DFT results

Compound; Symmetry; Case; experiment; Method; Remark; Result
FeB-type PtY; -; -; -; rSCAN; -; DOS near EF (about ±0.2 eV) 0.578 states/eV per atom
rhombohedral Al4C3; R-3m; +1% uniaxial strain along [0001]; unstrained Al4C3 (R-3m): volume 11.42 Å³/atom (diffraction); PBEsol; -; mean atomic volume 11.6 Å^3/atom
SSeSn; P3m1; +1.2% biaxial strain parallel to (0001); -; r2SCAN+D3(BJ); -; mean atomic volume 24.9 Å^3/atom
AlBi2LaO6; Pmn21; -; -; PBEsol; -; formation energy from the elements -2.14 eV atom⁻¹
Li2NbO6Ta; R3; +2.25% biaxial strain parallel to (11-20); -; LDA; -; reciprocal of the direction-averaged inverse hole effective mass 1.802 m₀
AgSn2As2; R-3m; -; -; LAK; doubtful: it includes the strain energy of another functional's geometry; formation energy from the elements 0.13 eV atom⁻¹
BaO6PbTi2; Pmm2; -; -; PBEsol; -; "unit-cell edge length a 3.935 angstrom; unit cell dimension b 7.856 angstrom; lattice parameter c 4.090 angstrom; calculated density 7.043 g cm⁻³; average nearest-neighbor distance ⟨dNN⟩ 2.043 angstrom; minimum first-shell distance around Pb 2.515 angstrom"
GeIr3Si2Ti3; P-62m; -; -; WC; -; calculated energy gap 0.00 eV
AgCoRu; I4mm; -; -; PBEsol; -; formation energy from the elements 0.35 eV atom⁻¹
Co2HfSi2; I4/mmm; -2.4% biaxial strain parallel to (001); -; PBEsol; -; "DOS near EF (about ±0.2 eV) 0.427 states/eV per atom; mean in-plane stress σ∥ (positive = tensile) -9.930 GPa"
Cl3Cr2F3; -; two-dimensional (2D) nanosheet; -; HSE03; -; calculated energy gap 3.81 eV
C10Ge7SiSn2; C2; +0.75% [100]/[001] shear strain; -; PBE; -; "average nearest-neighbor distance ⟨dNN⟩ 2.001 angstrom; minimum first-shell distance around Ge 1.998 angstrom; longest center-to-vertex distance in the Ge coordination polyhedron 2.030 angstrom"
α-AlC2Ti3; -; -; -; r2SCAN; -; mean atomic volume 12.7 Å^3/atom
Au4NF; P-43m; at 2.5 GPa; -; PW91; -; mean atomic volume 18.7 Å^3/atom
wurtzite indium phosphide; P63mc; -1.6% uniaxial strain parallel to [1-100]; unstrained InP (F-43m): volume 25.03 Å³/atom (diffraction); Vashishta (force field); -; mean atomic volume 25.7 Å^3/atom
fluorite-type SiO2; Fm-3m; -; -; PET-OMat-S (machine-learned potential); -; E − E(P3221) 1257 meV/atom
Zn2SSe; P3m1; -; -; PBE; -; effective mass of electrons 0.14 m₀
rhombohedral graphite (carbon); R-3m; R-3m (form 1) before relaxation; C (diamond, Fd-3m): bulk modulus 442 GPa (isothermal); rev-vdW-DF2; -; bulk modulus K 159 GPa
lanthanum scandate; R-3c; -; LaScO3 (Pnma): volume 13.31 Å³/atom (diffraction); LDA; -; mean atomic volume 12.7 Å^3/atom
Ge3MnO9Sr; P-6c2; -; -; PBE+U; -; mean atomic volume 14.3 Å^3/atom
Cu10HfSr; P6/mmm; +0.75% biaxial strain parallel to (10-10); -; PBEsol; -; "lattice parameter c 8.119 angstrom; calculated density 8.750 g cm⁻³; average nearest-neighbor distance ⟨dNN⟩ 2.518 angstrom; minimum first-shell distance around Hf 2.826 angstrom; longest center-to-vertex distance in the Hf coordination polyhedron 3.184 angstrom"
In4PSb3; P-43m; +0.75% uniaxial strain parallel to [110]; -; MACE-MPA-0+D3(BJ) (machine-learned potential); -; "E_strain 0.274 meV/atom; uniaxial normal stress (compression negative) 0.355 GPa"
AlAs2In5P4; P3m1; -3% (0001) biaxial strain, out-of-plane dimension fixed; -; PBEsol; -; "E_strain 24.77 meV/atom; mean in-plane stress σ∥ (positive = tensile) -5.423 GPa"
beta-nickel monoaluminide; -; +0.8% biaxial strain parallel to (110); -; PBEsol; without LO-TO splitting; highest optical phonon frequency at Γ 306 1/cm
Mo3GeSi5; Cm; -; -; PET-OMat-S (machine-learned potential); -; formation energy from the elements -0.41 eV atom⁻¹
Pb2ZrRuO6; R3m; at 8 GPa; -; revTPSS; doubtful: it includes the strain energy of another functional's geometry; H − H(Fm-3m) -0.27 meV/atom
Mo3S4Se4W; P3m1; +5.4% [11-20]/[1-100] shear strain; -; HSE06@PBE; -; calculated direct band gap 1.163 eV
AsGaIn2P2; P3m1; -; -; PBEsol; -; "unit-cell edge length a 4.092 angstrom; lattice parameter c 20.26 angstrom; calculated density 4.930 g cm⁻³; average nearest-neighbor distance ⟨dNN⟩ 2.482 angstrom"
CdSe2Te5Zn6; R3m; -; -; Stillinger-Weber (force field); -; lowest zone-centre optic mode frequency (negative when imaginary) 26.67 1/cm
AlGaN2; R3m; +3% biaxial strain parallel to (0001); -; PBE; without LO-TO splitting; highest optical phonon frequency at Γ 675 1/cm
N6Nb4TiZr; C2; +1.6% biaxial strain parallel to (001); -; PBEsol; -; "DOS near EF (about ±0.4 eV) 0.419 states/eV per atom; E_strain 7.497 meV/atom; mean in-plane stress σ∥ (positive = tensile) 6.830 GPa"
B-α cesium tin iodide; -; +2.4% uniaxial strain parallel to [111]; -; GLLB-SC; -; calculated direct band gap 0.817 eV